First-principles data

## Nb2 Se3 in P3m1, No. 156
r2SCAN+D3(BJ) results
cell parameter a: 3.430 Å
unit-cell parameter c: 9.858 Å
crystal density: 6.987 g/cm3
mean nearest-neighbor separation: 2.590 Å
mean interlayer d-spacing: 9.858 Å
lab value: Nb2 Se3 (Mo2S3 type, P21/m): density 7.012 g/cm³ (X-ray density, X-ray diffraction)

## F6 Ni1 Sn2, 2D form
r2SCAN meta-GGA results
cell parameter a: 5.861 Å
thickness between the outermost atoms: 1.755 Å

## Ru1 Sb1 Zr1 in F-43m, No. 216
r2SCAN meta-GGA results
cell parameter a: 6.314 Å

## orthorhombic strontium zirconate in Pnma, No. 62, Pb at the Zr position, 1 out of 8
r2SCAN meta-GGA results
cell parameter a: 5.855 Å
lattice parameter b: 8.226 Å
unit-cell parameter c: 5.803 Å
average bond length at the dopant site (6 nearest neighbors): 2.157 Å
change in average atomic volume: 0.642 %

## SrScAs in I4/mmm, Ba substituting for Sr, 1 in 10
r2SCAN meta-GGA results
cell parameter a: 4.433 Å
unit-cell parameter c: 16.16 Å
average bond length at the dopant site (13 nearest neighbors): 3.618 Å
change in average atomic volume: 0.968 %

## Hf5 Ru6 Zr1 in Cmmm, No. 65
r2SCAN meta-GGA results
cell parameter a: 4.576 Å
lattice parameter b: 13.73 Å
unit-cell parameter c: 6.463 Å

## Al1 Au1 Br3 Cl1 in P1, No. 1
HSE06+D3 results
cell parameter a: 5.737 Å
lattice parameter b: 6.368 Å
unit-cell parameter c: 6.983 Å
crystal density: 4.079 g/cm3
mean nearest-neighbor separation: 2.279 Å
mean interlayer d-spacing: 5.088 Å

## Cl12 Sc7 in R-3, No. 148, In at the Sc position (6-fold site), 1 out of 14
r2SCAN meta-GGA results
cell parameter a: 13.01 Å
unit-cell parameter c: 9.305 Å
average bond length at the dopant site (6 nearest neighbors): 2.973 Å
change in average atomic volume: 7.485 %

## LiScPdGe in F-43m
r2SCAN meta-GGA results
cell parameter a: 6.255 Å
crystal density: 6.269 g/cm3
mean nearest-neighbor separation: 2.708 Å
shortest nearest-neighbor distance: 2.708 Å

## ordered GeS0.25Se0.25Te0.5 in R3m, No. 160, Bi at the Te position (site 1 of 2), 1 out of 8
r2SCAN meta-GGA results
cell parameter a: 4.005 Å
unit-cell parameter c: 43.30 Å
average bond length at the dopant site (6 nearest neighbors): 2.979 Å
change in average atomic volume: -0.193 %

## Mo1 S3 Se1 Ta1 in R3m, No. 160, Br at the Se position, 1 out of 4
r2SCAN+D3(BJ) results
cell parameter a: 3.283 Å
unit-cell parameter c: 36.36 Å
average bond length at the dopant site (3 nearest neighbors): 2.596 Å
change in average atomic volume: -1.224 %

## Hg7Se2Te5 in Cm, P substituting for Se (site 1 of 2), 1 in 6
r2SCAN meta-GGA results
cell parameter a: 7.874 Å
lattice parameter b: 4.544 Å
unit-cell parameter c: 26.30 Å
average bond length at the dopant site (4 nearest neighbors): 2.493 Å
change in average atomic volume: -1.011 %

## ordered SiS1.5Se0.5 in Cm, No. 8
HSE06+D3 results
cell parameter a: 11.65 Å
lattice parameter b: 5.605 Å
unit-cell parameter c: 5.656 Å

## 4H-niobium diselenide in P-6m2, No. 187, N at the Se position (site 3 of 4), 1 out of 24
r2SCAN+D3(BJ) results
cell parameter a: 3.444 Å
unit-cell parameter c: 25.26 Å
average bond length at the dopant site (3 nearest neighbors): 2.024 Å
change in average atomic volume: -0.853 %

## LaYBi2 in R-3m
r2SCAN meta-GGA results
cell parameter a: 4.596 Å
unit-cell parameter c: 22.44 Å

## thallium carbonate (Tl2CO3) in C2/m, No. 12
r2SCAN meta-GGA results
cell parameter a: 12.55 Å
lattice parameter b: 5.407 Å
unit-cell parameter c: 7.579 Å

## Ag3 Al5 Cu2 in Cm, No. 8
r2SCAN meta-GGA results
cell parameter a: 9.921 Å
lattice parameter b: 2.860 Å
unit-cell parameter c: 10.77 Å

## ScRhAu2 in I4/mmm, Hf substituting for Sc, 1 in 9
r2SCAN meta-GGA results
cell parameter a: 3.915 Å
unit-cell parameter c: 8.682 Å
average bond length at the dopant site (12 nearest neighbors): 2.863 Å
change in average atomic volume: -0.014 %

## Mn2IrAl in F-43m
r2SCAN meta-GGA results
cell parameter a: 6.108 Å
crystal density: 9.594 g/cm3
mean nearest-neighbor separation: 2.645 Å
shortest nearest-neighbor distance: 2.645 Å

## ordered In1.5Ga1.5BAs4 in Pm, No. 6, Cd at the In position (site 2 of 3), 1 out of 6
r2SCAN meta-GGA results
cell parameter a: 6.975 Å
lattice parameter b: 3.893 Å
unit-cell parameter c: 13.20 Å
average bond length at the dopant site (4 nearest neighbors): 2.589 Å
change in average atomic volume: -0.601 %

## α-vanadium pentoxide in Pmmn, No. 59, Mn at the vanadium position, dopant: Mn, 25%
r2SCAN meta-GGA results
cell parameter a: 3.602 Å
lattice parameter b: 11.18 Å
average bond length at the dopant site (5 nearest neighbors): 1.783 Å
change in average atomic volume: 0.406 %

## Co1 Ta2 in I4/mcm, No. 140, Ti at the Ta position, 1 out of 16
r2SCAN meta-GGA results
cell parameter a: 6.066 Å
unit-cell parameter c: 4.970 Å
average bond length at the dopant site (15 nearest neighbors): 2.959 Å
change in average atomic volume: -0.356 %

## tetragonal tin monoxide
r2SCAN+rVV10 results
cell parameter a: 3.793 Å
unit-cell parameter c: 4.761 Å
lab value: a = 3.849, c = 4.894 Å (296 K, diffraction)

## As1 Mg2 Ni3 in R-3m, No. 166
r2SCAN meta-GGA results
cell parameter a: 4.994 Å
unit-cell parameter c: 11.19 Å

## Ga4PSb3 in R3m, Mg substituting for Ga (site 1 of 4), 1 in 16
r2SCAN meta-GGA results
cell parameter a: 4.218 Å
unit-cell parameter c: 41.78 Å
average bond length at the dopant site (4 nearest neighbors): 2.651 Å
change in average atomic volume: 0.691 %

## Ag5 Al7 Y1 in C2, No. 5, Cd at the Al position (next to 6 Ag, 7 Al and 1 Y), 1 out of 14
r2SCAN meta-GGA results
cell parameter a: 10.72 Å
lattice parameter b: 9.049 Å
unit-cell parameter c: 5.506 Å
average bond length at the dopant site (14 nearest neighbors): 3.074 Å
change in average atomic volume: 1.034 %

## Ga7NP2As4 in P1
r2SCAN meta-GGA results
cell parameter a: 3.857 Å
lattice parameter b: 6.660 Å
unit-cell parameter c: 11.48 Å

## zinc-blende aluminum antimonide, Nb at the Al position, 1 out of 16
r2SCAN meta-GGA results
cell parameter a: 6.196 Å
average bond length at the dopant site (4 nearest neighbors): 2.760 Å
change in average atomic volume: 0.928 %

## Ge3Si in C2
r2SCAN meta-GGA results
cell parameter a: 8.328 Å
lattice parameter b: 8.291 Å
unit-cell parameter c: 7.020 Å

## Ag3 As2 Cs1 Rb2 in R-3m, No. 166
r2SCAN meta-GGA results
cell parameter a: 6.235 Å
unit-cell parameter c: 22.00 Å

## 2H ε-gallium selenide, Na at the Ga position (site 1 of 2), 1 out of 16
r2SCAN+D3(BJ) results
cell parameter a: 3.801 Å
unit-cell parameter c: 15.57 Å
average bond length at the dopant site (4 nearest neighbors): 2.931 Å
change in average atomic volume: -0.721 %

## rubidium hexafluorohafnate (Rb2HfF6) in P-3m1, No. 164
GGA-PBEsol results
cell parameter a: 6.079 Å
unit-cell parameter c: 4.781 Å
lab value: a = 6.134, c = 4.815 Å (diffraction)